First-principles data

PET-OMat-S (machine-learned potential) run on CuNi3Sn3 [Cm] (remark: without LO-TO splitting) finished: highest-frequency Γ mode without LO–TO splitting = 248 cm^-1
optB88-vdW run on InPd2Pt [P4/mmm] finished: DOS within ~0.2 eV of EF = 0.803 states/eV per atom, average band velocity magnitude at EF = 3.657 10⁵ m/s, GH = 42.51 GPa, modulus of elasticity (Hill average) = 116.8 GPa, elastic stiffness coefficient c11 = 187.0 GPa, elastic stiffness coefficient c12 = 138.8 GPa
DFT-LDA run on AgAu3 [I4/mmm] finished: mean atomic volume = 16.5 Å^3/atom
r2SCAN meta-GGA run on SnGe2S4Te2 [Cm], on the lattice of Ti2SnS4Te2 finished: DOS within ~0.2 eV of EF = 0.212 states/eV per atom
r2SCAN meta-GGA run on HfTiAl [P63/mmc] finished: density ρ = 7.701 g/cm3, nearest-neighbor distance averaged over all atoms = 2.761 Å, unit-cell parameter a = 4.715 Å, c-axis lattice parameter = 5.674 Å, average of the 14 shortest interatomic distances from the Ti site = 3.036 Å
SevenNet-0 (machine-learned potential) run on CaAuO2 [Cmmm], on the lattice of SrAuO2 finished: GH = 26.79 GPa, modulus of elasticity (Hill average) = 70.11 GPa, Poisson's ratio from the Hill-averaged bulk and shear moduli = 0.308, aggregate compressional wave velocity VP = 3.755 km/s, S-wave velocity of the polycrystalline material = 1.976 km/s, Debye temperature from elastic wave velocities = 259.6 K
SevenNet-l3i5 (machine-learned potential) run on Mn4Ca4P4CN3 [I4mm] finished: GH = 50.22 GPa, modulus of elasticity (Hill average) = 128.0 GPa, elastic stiffness coefficient c11 = 167.5 GPa, elastic stiffness coefficient c12 = 37.95 GPa, elastic stiffness coefficient c13 = 60.42 GPa, elastic stiffness coefficient c33 = 207.7 GPa
GAM run on Hg2Cd4SeSTe4 [C222], +1% biaxial strain in the (001) plane finished: strain-induced change in total energy = 0.480 meV/atom, average in-plane stress (tensile positive) = 0.336 GPa
OFR2 run on MoSn2S2Se4 [P3m1] finished: computed band-gap energy = 0.00 eV
HSE06 hybrid DFT run on Pb4ZnSe2Te3 [I4mm] finished: computed band-gap energy = 0.48 eV
r2SCAN meta-GGA run on SnGeSi7C3 [Cm], -4.5% biaxial strain in the (001) plane, other dimensions held finished: nearest-neighbor distance averaged over all atoms = 1.993 Å, d_min(C–first shell) = 1.826 Å, longest C bond length in the first coordination shell = 2.052 Å
HSE06+D3(BJ) run on Mg4S2I3Br [Cm] finished: lowest zone-center optical phonon frequency (negative if imaginary) = 54.76 cm^-1
r²SCAN+rVV10 run on Ir2Cu2Ag2Ni [P1], P1 order with 68% unlike pairs (remark: doubtful: it includes the strain energy of another functional's geometry) finished: energy per atom referenced to the Cm-ordered phase with 82% unlike pairs = -25.59 meV/atom
SCAN run on Mg2P2O7 [P21/c] finished: reciprocal of the direction-averaged inverse hole effective mass = 3.056 m₀
HSE06 hybrid DFT run on GaAgSe2 [P4_2/m] finished: mean atomic volume = 34.8 Å^3/atom [experiment: GaAgSe2 (I-42d): volume 24.42 Å³/atom (diffraction)]
PET-OMat-S (machine-learned potential) run on Pd2CaSiP [I4mm] finished: lowest zone-center optical phonon frequency (negative if imaginary) = 80.05 cm^-1
DFT (PBEsol) run on VAu6Cu [P4/mmm] finished: DOS within ~0.4 eV of EF = 0.726 states/eV per atom, maximum site-projected spin moment = 2.280 Bohr magnetons
DFT (PBEsol) run on Cd2Sn2S3Te [P4mm] finished: DOS within ~0.2 eV of EF = 0.110 states/eV per atom
DFT (PBEsol) run on BaRbP [F-43m] finished: mean atomic volume = 37.9 Å^3/atom
HSE06 hybrid DFT run on NiCrF6 [R-3] finished: computed band-gap energy = 2.31 eV
r2SCAN meta-GGA run on Ti3Ni2Pt3Co [Imm2] finished: formation energy per atom = -0.11 eV per atom
MACE-MPA-0 (machine-learned potential) run on Hf4CO2N [P4/mmm] finished: mean atomic volume = 11.9 Å^3/atom
DFT (PBEsol) run on rhombohedral NiLa2MnO6 [R-3] finished: compression modulus = 186 GPa
WC run on PtCdBa [P4/nmm] (remark: doubtful) finished: DOS within ~0.2 eV of EF = 0.302 states/eV per atom